Computed values

r2SCAN predicts that KNaLa₄Ge₂Te₃ (P3m1) has a formation energy of -1.33 eV/atom. In experiments on CdGeP2 (I-42d), the volume is 22.15 Å³/atom (diffraction). r2SCAN gives cadmium germanium phosphide chalcopyrite a volume of 22.5 Å³/atom. r²SCAN+rVV10 predicts that In8AsP7 (F-43m) has a formation energy of -0.35 eV/atom. learned potential, on a structure that it relaxed and DFT didn't predicts that the (211) surface of IrAg71Al8 (P4/m) (slab: large) has an adsorption energy of H2O by a learned potential, on a structure that it relaxed and DFT didn't of -0.50 eV, an adsorption energy of NH3 by a learned potential, on a structure that it relaxed and DFT didn't of -0.88 eV and an adsorption energy of H2O less that of NH3 by a learned potential, on a structure that it relaxed and DFT didn't of 0.38 eV. RPBE against the same mixture relaxed again gives intermetallic SrZn₁₂ (Fm3̄c) (compare: mixture) an energy in RPBE above the mixture of its competing phases of -1 meV per atom. HSE06 predicts that intermetallic CsMgBi (Cmcm) has a calculated band gap of 0.82 eV. r2SCAN predicts that niobium vanadium carbide (Nb₄V₃C₆) (R3) has a density of 6.81 g/cm³, an energy above competing phases of 57 meV/atom, a cohesive energy of 7.19 eV/atom and a states at Fermi level of 0.44 per eV per atom. r2SCAN predicts that calcium iridium nitride (Ca₃IrN) (Cmcm) has a bulk modulus of 67 GPa. r²SCAN+U gives UGe₇V₈O₃₂ (Fmm2) a density of 5.80 g/cm³ and an energy above competing phases of 26 meV/atom. r2SCAN predicts that sodium dysprosium oxide (NaDyO₂) (R3̄m) (remark: 4f moments left out) has a net magnetic moment of 0.00 μB/atom. HSE06 with spin-orbit coupling predicts that mercury cadmium sulfide (Hg₄CdS₅) (P3m1) has a calculated band gap of 0.63 eV. r²SCAN+U gives a neutral missing oxygen atom in strontium nickel oxide (Sr₁₄Ni₇O₂₇) (Immm) (O-rich) a formation energy of 0.29 eV. r²SCAN+rVV10 gives tungsten iron germanide (WFeGe) (F4̄3m) a density of 11.97 g/cm³, an energy above competing phases of 75 meV/atom and a cohesive energy of 5.76 eV/atom. r²SCAN+rVV10 gives the (113) face of strontium zinc telluride (SrZnTe₂) (Pnma) (remark: perhaps lowered by a distortion) a surface energy of 0.47 J/m2. In experiments on ZrMo2O8 (monoclinic, C2/c), the density is 4.771 g/cm³ (powder, X-ray density, X-ray diffraction). r2SCAN gives ZrMo2O8 (Pmn21) a density of 3.42 g/cm³, an energy above competing phases of 8 meV/atom and a cohesive energy of 6.13 eV/atom. r2SCAN gives Dy₁₀TiSi₉O₃₄ (Cm) (remark: 4f moments left out) a net magnetic moment of 0.00 μB/atom. r²SCAN+rVV10 predicts that LaOs2B2 (Fddd) has a net magnetic moment of 0.00 μB/atom. r2SCAN predicts that nickel boride (Ni₃₇B₃₆) (C2) has a net magnetic moment of 0.00 μB/atom. r2SCAN predicts that the Na₁₄Cd₃Sb₄O₂₀ (100) surface (P1) has a surface energy of 0.69 J/m2. r²SCAN+rVV10 predicts that Ca₃CuAsSe₂ (P6₃/mmc) has a shear modulus of 43 GPa and a Young's modulus of 104 GPa. r2SCAN gives lithium yttrium copper phosphide (Li₂YCuP₂) (P3m1) a net magnetic moment of 0.00 μB/atom. r2SCAN gives gadolinium thorium uranium oxide (Gd₂Th₂UO₁₀) (R3̄m) a volume of 13.8 Å³/atom. In experiments on FeTe2 (Pnnm), the band gap is 0.35 eV (electrical transport). HSE06 predicts that marcasite iron ditelluride has a calculated least direct gap of 1.46 eV and a calculated band gap with spin-orbit coupling of 1.09 eV. HSEsol predicts that Cd16Zn15InNTe31 (Cm) has a net magnetic moment of 0.00 μB/atom.